Si3GeC6 (Cm, #8), uniaxial [100] strain of +2.4%, laterally clamped
functional: DFT (r2SCAN)
median optical excitation energy: 7.248 eV
total energy per atom referenced to zero strain: 9.931 meV atom⁻¹
applied uniaxial stress (σ > 0 for tension): 13.20 GPa

CuAs2O6 (P-1, #2), -2.4% uniaxial strain parallel to [010]
functional: PBEsol+D3(BJ)
maximum site-projected spin moment: 0.586 μ_B

Sc3Sn (Pm-3m, #221), at the lattice parameters of Ti3Sn
functional: DFT (LDA)
bulk modulus B0: 164 GPa

NaGaP (C2/m)
functional: PET-OMat-S (machine-learned potential)
bulk modulus B0: 37 GPa

Sr2TeSe2 (I4/mmm, #139)
functional: SG4
E_onset (α = 10 μm⁻¹): 1.879 eV
optical reflectivity at a wavelength of 589 nm: 32.92 %
refractive index at 589 nm: 3.583
Im(ñ) at 589 nm: 0.600
refractive index at 193 nm: 1.599
Im(ñ) at 193 nm: 1.771

Al (Fm-3m, #225)
functional: DFT-PBEsol
cell volume per atom: 16.2 Å^3/atom
observed: volume = 16.60 Å³/atom (diffraction)

In7GaP2As6 (Pmm2, #25)
functional: PET-OMat-S (machine-learned potential)
shear modulus (VRH average): 27.63 GPa
E_VRH: 70.32 GPa
Poisson's ratio (Hill): 0.273
empirically predicted hardness HV: 4.172 GPa
polycrystalline P-wave velocity: 4.156 km/s
shear sound speed (polycrystalline): 2.323 km/s

BeCdHgTe3 (Cm, #8)
functional: hybrid DFT (HSE06)
ΔHf: -0.42 eV/atom

HfWV2C4 (C2/m, #12)
functional: DFT (r2SCAN)
average distance from the Hf site to its 6 nearest neighbors: 2.238 Å

AlSb (Cmcm, #63)
functional: PET-OMat-S (machine-learned potential)
bulk modulus B0: 37 GPa
observed: AlSb (F-43m): bulk modulus = 58.1 GPa

BiSF (Pnma, #62)
functional: r2SCAN+D3(BJ)
ΔHf: -1.46 eV/atom

BiNbO4 (I41/amd, #141)
functional: DFT-PBEsol
electron band mass: 0.48 mₑ

Cd3SnSi2O8 (C2/m, #12)
functional: SevenNet-l3i5 (machine-learned potential)
cell volume per atom: 15.0 Å^3/atom

MnPtFe4 (Cmmm, #65)
functional: DFT (r2SCAN)
D_calc: 10.12 g/cc
average nearest-neighbor distance: 2.480 Å
cell parameter a: 2.942 Å
b-axis lattice constant: 12.63 Å
cell length c: 4.181 Å
average distance from the Fe site to its 12 nearest neighbors: 2.665 Å

RbKCu4Cl4I2 (Pm, #6), (100) biaxial strain, ε = +1.5%
functional: r2SCAN0
theoretical VBM–CBM gap: 4.40 eV

Y2IrCo (P4/mmm, #123)
functional: WC
D(E) averaged from about 0.2 eV below to about 0.2 eV above EF: 0.425 states/eV per atom
⟨vF⟩: 5.547 10⁵ m/s
spin polarisation in the vicinity of the Fermi level: 8.87 %
maximum site-projected spin moment: 0.784 μ_B